HSE06@PBE run on Ga2AlSb3 (I-4m2) finished: calculated smallest direct gap = 0.995 eV
DFT (PBE) run on HfSiO4 (I41/amd) finished: calculated smallest direct gap = 5.585 eV
RPBE run on GeC (R-3m), uniaxially strained by -1.2% along [0001] finished: calculated smallest direct gap = 1.461 eV
GW (G0W0@PBE) run on ZnTe (F-43m), +3% biaxial strain in the (001) plane, other dimensions held finished: calculated smallest direct gap = 1.863 eV; vs experiment: unstrained ZnTe (cubic, F-43m): band gap = 2.26 eV (300 K)
HSE06@PBE run on stishovite (SiO2) finished: calculated smallest direct gap = 7.537 eV; vs experiment: optical gap = 8.75 eV (single crystal, 290 K, optical absorption threshold)
r2SCAN meta-GGA run on half-Heusler VFeSb, at 2 GPa finished: calculated smallest direct gap = 1.254 eV
PBE0@PBE run on In2AlP3 (I-4m2) finished: calculated smallest direct gap = 2.743 eV
DFT (PBE) run on SiC (P3m1) finished: calculated smallest direct gap = 2.853 eV; vs experiment: SiC (3C, F-43m): smallest direct gap = 6.0 eV (298 K)
DFT (PBEsol) run on YScAl2N4 (R-3m) finished: calculated smallest direct gap = 1.497 eV
HSE06 hybrid DFT run on GeSi3 (Fmm2), uniaxially strained by +1% along [100] finished: calculated smallest direct gap = 0.749 eV
GW (G0W0@PBE) run on ZB InP, at 2 GPa finished: calculated smallest direct gap = 1.379 eV; vs experiment: InP (F-43m) at ambient pressure: band gap = 1.35 eV (300 K)
HSE06@PBE run on Ga3AlP4 (I-42m), with the lattice vectors of Ga3AlAs4 finished: calculated smallest direct gap = 1.970 eV
r2SCANh run on cubic Ag2O (Pn-3m), at 3 GPa finished: calculated smallest direct gap = 1.026 eV; vs experiment: Ag2O (Pn-3m) at ambient pressure: band gap = 1.2 eV (300 K)
HSE06@PBE run on AlBN2 (Pm), +5.4% shear strain between [010] and [100] finished: calculated smallest direct gap = 4.475 eV
DFT (PBEsol) run on AlB3N4 (P-43m), applied [110]–[001] shear of +2.25% finished: calculated smallest direct gap = 3.346 eV
GW (G0W0@PBE) run on Al2BAs3 (I-4m2), -1.5% biaxial strain in the (110) plane finished: calculated smallest direct gap = 1.438 eV
GW (G0W0@PBE) run on HfSiC2 (R3m), +2.4% biaxial strain in the (0001) plane finished: calculated smallest direct gap = 1.856 eV
MS2 run on cubic CeO2, ε_biax = +1.5% in the (001) plane finished: calculated smallest direct gap = 2.125 eV; vs experiment: unstrained CeO2 (cubic fluorite, Fm-3m): smallest direct gap = 3.27 eV (powder, UV-vis absorption)
HSE06@PBE run on zinc-blende ZnO, ε_biax = -2% in the (111) plane finished: calculated smallest direct gap = 2.468 eV; vs experiment: unstrained ZnO (zinc blende, F-43m): band gap = 3.27 eV
MS2 run on CdZnSe2 (P-4m2), at 4 GPa finished: calculated smallest direct gap = 1.330 eV; vs experiment: CdZnSe2 (alloy, F-43m) at ambient pressure: band gap = 2.1 eV (experimental value quoted from Adachi's 2009 compilation)
GW (G0W0@PBE) run on cubic BN finished: calculated smallest direct gap = 11.07 eV; vs experiment: BN (hexagonal (h-BN), P63/mmc): smallest direct gap = 6.4 eV (film, 300 K, photocurrent spectroscopy)
DFT-LDA run on CaAlSiH (P3m1) (remark: doubtful: the gap is so narrow that the bands may be crossed or inverted) finished: calculated smallest direct gap = 0.991 eV
HSE06@PBE run on diamond (C) finished: calculated smallest direct gap = 6.951 eV; vs experiment: smallest direct gap = 7.3 eV (diamond, 298 K)
GW (G0W0@PBE) run on InGaN2 (P-4m2) finished: calculated smallest direct gap = 0.917 eV; vs experiment: In0.5Ga0.5N (alloy, wurtzite, P63mc): band gap = 1.75 eV (film, 295 K, optical absorption)